{"formula": "Ba2VB2O6", "sg": "C2/m, no. 12", "xc": "r²SCAN+U and HSE06", "static permittivity": 10.4}
{"formula": "ZnBaCl4", "sg": "Pnna, no. 52", "xc": "r²SCAN and r²SCAN+rVV10", "static permittivity": 6.5}
{"formula": "Cs2GeF6", "sg": "Fm-3m", "xc": "r²SCAN", "static permittivity": 5.0}
{"formula": "BeZnSe2", "sg": "P-4m2, no. 115", "xc": "r²SCAN", "static permittivity": 8.6}
{"formula": "SnF4", "sg": "I41/amd, no. 141", "xc": "r²SCAN", "static permittivity": 7.9}
{"formula": "Sr4Al6O12Te", "sg": "I-43m", "xc": "r²SCAN", "static permittivity": 8.7}
{"formula": "SrRu2O6", "sg": "P63/mcm", "xc": "r²SCAN and HSE06", "static permittivity": 17.4}
{"formula": "CuIn4AlSe8", "sg": "P-42m", "xc": "r²SCAN and r²SCAN+rVV10", "static permittivity": 11.2}
{"formula": "HoAl3(BO3)4", "sg": "R32", "xc": "r²SCAN", "static permittivity": 10.1}
{"formula": "Sr3Ba3As4P2", "sg": "P-62m, no. 189", "xc": "r²SCAN and r²SCAN+rVV10", "static permittivity": 12.1}
{"formula": "Al3ScN4", "sg": "Cm, no. 8", "xc": "r²SCAN", "static permittivity": 9.6, "lab value": "Sc0.25Al0.75N (alloy, wurtzite, P63mc): static permittivity = 22 (film, along c, 300 K, capacitance-voltage)"}
{"formula": "NaGe3P3", "sg": "Pmc21, no. 26", "xc": "r²SCAN", "static permittivity": 10.8}
{"formula": "Ca2BaP2", "sg": "P-3m1, no. 164", "xc": "r²SCAN and r²SCAN+rVV10", "static permittivity": 13.8}
{"formula": "SrSc2O4", "sg": "Pnma", "xc": "r²SCAN", "static permittivity": 18.5}
{"formula": "Sn2Ru3Ta2", "sg": "R3m, no. 160", "xc": "r²SCAN", "static permittivity": 49.2}
{"formula": "TbN", "sg": "Fm-3m, no. 225", "xc": "r²SCAN", "static permittivity": 179.0}
{"formula": "RhCoY2O6", "sg": "P21/c, no. 14", "xc": "r²SCAN+U", "static permittivity": 16.2}
{"formula": "YFeSbO6", "sg": "P312", "xc": "r²SCAN+U and PBEsol+U", "static permittivity": 16.7}
{"formula": "Zn3CaF8", "sg": "Cm, no. 8", "xc": "r²SCAN", "static permittivity": 7.7}
{"formula": "zinc-blende CdSe", "sg": "F-43m, no. 216", "xc": "r²SCAN and r²SCAN+rVV10", "static permittivity": 9.9, "lab value": "CdSe (P63mc): static permittivity = 10 (labelled high frequency)"}
{"formula": "C12H10Br2FeN2O6", "sg": "P21/c", "xc": "r²SCAN+rVV10 and HSE06", "static permittivity": 4.1}
{"formula": "Ga3Ba3N5", "sg": "C2/c, no. 15", "xc": "r²SCAN", "static permittivity": 24.1}
{"formula": "Sr3B6O11F2", "sg": "P21, no. 4", "xc": "r²SCAN", "static permittivity": 8.0}
{"formula": "ZnNi4O5", "sg": "Immm", "xc": "r²SCAN+U and HSE06", "static permittivity": 13.3}